Calculated properties

full-Heusler AlFeCo₂, Vac_Fe[0], periodic cell with 32 atoms by PBEsol => average nearest-neighbor outward relaxation at the defect site 0.029 Å, largest atomic shift in the host crystal 0.039 Å
rock-salt HfN (Fm-3m, No. 225), P_N, 1 out of 16 by PBEsol => electronic DOS in a window of about ±0.4 eV centered on the Fermi energy 0.303 states/eV per atom
GeSi₅ (11-20) (P3m1, No. 156), H-capped slab of thickness 5.9 Å by HSEsol => calculated lowest direct bandgap 2.100 eV
Bi₂Te₃ (R-3m, No. 166) by PBE+D3 => volume per atom 34.9 Å^3/atom [observed: volume = 33.95 Å³/atom (diffraction)]
Co (Fm-3m), (110) surface, 8.6 Å film by PBEsol => mean nearest-neighbour distance 2.357 Å, film thickness (nucleus to nucleus) 7.122 Å, minimum interatomic distance 2.329 Å
TiTaWMo (Cmm2), (010) surface, 6.8 Å film by EAM (force field) => surface energy γ 2.01 J m-2
Sb₂STe₂ (R3m, No. 160) by PET-OMAD-S+D3(BJ) (machine-learned potential) (remark: without LO-TO splitting) => highest Γ-point phonon frequency 212 1/cm
In₂AsBi (P4mm, No. 99), two-dimensional (2D) nanosheet, N = 2 layers by LDA => calculated band-gap energy 0.00 eV